Computed values

At the GGA-PBEsol level, HfRhPtMg (I-4m2) (remark: doubtful) shows a ħω_p,ab of 2.555 eV, a Drude ħω_p (c-axis component) of 7.684 eV and an in-plane ρ0 × λ (⊥ c) of 46.11 10⁻¹⁶ Ω m².

At the r²SCAN level, Al4La (I4/mmm) (on the lattice of Mg4La) (remark: doubtful) shows a ħω_p,ab of 4.802 eV and a Drude ħω_p (c-axis component) of 6.072 eV.

At the r²SCAN+rVV10 level, RhAl5 (P4/mmm) (remark: doubtful) shows a ħω_p,ab of 7.239 eV.

According to r²SCAN, TiIrRhIn (I-4m2) (remark: doubtful) has a ħω_p,ab of 1.872 eV.

According to GGA-PBEsol, YTiCu2 (P4/mmm) has a ħω_p,ab of 4.293 eV, a Drude ħω_p (c-axis component) of 3.382 eV, a direction-averaged resistivity scaling figure of merit (ρ0λ) of 10.41 10⁻¹⁶ Ω m², an in-plane ρ0 × λ (⊥ c) of 9.286 10⁻¹⁶ Ω m², a ρ0 × λ (∥ c) of 13.74 10⁻¹⁶ Ω m² and an isotropic Poisson ratio (VRH) of 0.344.

At the r²SCAN level, Y3Ru2Au (P4/mmm) (remark: doubtful) shows a ħω_p,ab of 3.854 eV, a direction-averaged resistivity scaling figure of merit (ρ0λ) of 13.97 10⁻¹⁶ Ω m² and an in-plane ρ0 × λ (⊥ c) of 21.00 10⁻¹⁶ Ω m².

According to r²SCAN, Sc4La (I4/m) (remark: doubtful) has a ħω_p,ab of 2.814 eV, a Drude ħω_p (c-axis component) of 3.243 eV and a ρ0 × λ (∥ c) of 11.48 10⁻¹⁶ Ω m².

According to GGA-PBEsol, MgLa4Ga (P4/mmm) has a ħω_p,ab of 4.149 eV, a Drude ħω_p (c-axis component) of 2.231 eV, a direction-averaged resistivity scaling figure of merit (ρ0λ) of 13.85 10⁻¹⁶ Ω m², an in-plane ρ0 × λ (⊥ c) of 10.75 10⁻¹⁶ Ω m² and a ρ0 × λ (∥ c) of 32.78 10⁻¹⁶ Ω m².

According to GGA-PBEsol, TiTaNb2C2 (P3m1) (remark: doubtful) has a ħω_p,ab of 3.207 eV.

At the r²SCAN level, Zn4La (I4/mmm) (remark: doubtful) shows a ħω_p,ab of 4.488 eV and a Drude ħω_p (c-axis component) of 5.555 eV.

According to r²SCAN, MgHf2C (R-3m) (remark: doubtful) has a ħω_p,ab of 4.014 eV.

At the r²SCAN level, MgZr2C (R-3m) (remark: doubtful) shows a ħω_p,ab of 3.412 eV.

At the GGA-PBEsol level, CuInSb (P4/nmm) (remark: doubtful) shows a ħω_p,ab of 7.513 eV and a Drude ħω_p (c-axis component) of 6.728 eV.

According to GGA-PBEsol, Y2Hf2GeSi (P4mm) (on the lattice of Y2Ti2GeSi) (remark: doubtful) has a ħω_p,ab of 3.764 eV.

At the r²SCAN level, D1a WNi4 (remark: doubtful) shows a ħω_p,ab of 2.878 eV.

At the GGA-PBEsol level, MoCuAl2 (P4/mmm) shows a ħω_p,ab of 4.325 eV, a Drude ħω_p (c-axis component) of 5.649 eV, a direction-averaged resistivity scaling figure of merit (ρ0λ) of 11.28 10⁻¹⁶ Ω m², an in-plane ρ0 × λ (⊥ c) of 13.67 10⁻¹⁶ Ω m², a ρ0 × λ (∥ c) of 8.360 10⁻¹⁶ Ω m² and an isotropic Poisson ratio (VRH) of 0.291.

At the r²SCAN level, ZrZnCu (P-6m2) (remark: doubtful) shows a ħω_p,ab of 3.267 eV.

At the GGA-PBEsol level, ScLaAl2Si2 (P-3m1) (remark: doubtful) shows a ħω_p,ab of 2.995 eV.

According to r²SCAN, HfNiSi4 (R-3m) (on the lattice of TiNiSi4) (remark: doubtful) has a ħω_p,ab of 3.198 eV, a Drude ħω_p (c-axis component) of 4.103 eV and a ρ0 × λ (∥ c) of 17.98 10⁻¹⁶ Ω m².

At the GGA-PBEsol level, WC-type NbN (P-6m2) (remark: doubtful) shows a ħω_p,ab of 1.819 eV. When NbN (Fm-3m) is measured, the plasma energy is 9.15 eV (film, Drude-Lorentz fit to a published dielectric function).

At the GGA-PBEsol level, BaCuAl2 (R-3m) (remark: doubtful) shows a ħω_p,ab of 5.238 eV and a Drude ħω_p (c-axis component) of 3.202 eV.

According to r²SCAN, LaScSe2 (R3m) (remark: doubtful) has a ħω_p,ab of 2.345 eV and a Drude ħω_p (c-axis component) of 1.675 eV.

According to r²SCAN, Zr2Si (P63/mmc) (remark: doubtful) has a ħω_p,ab of 1.621 eV, an in-plane ρ0 × λ (⊥ c) of 67.27 10⁻¹⁶ Ω m² and a ρ0 × λ (∥ c) of 25.84 10⁻¹⁶ Ω m².

At the r²SCAN level, In3Te (R-3m) (remark: doubtful) shows a ħω_p,ab of 5.845 eV.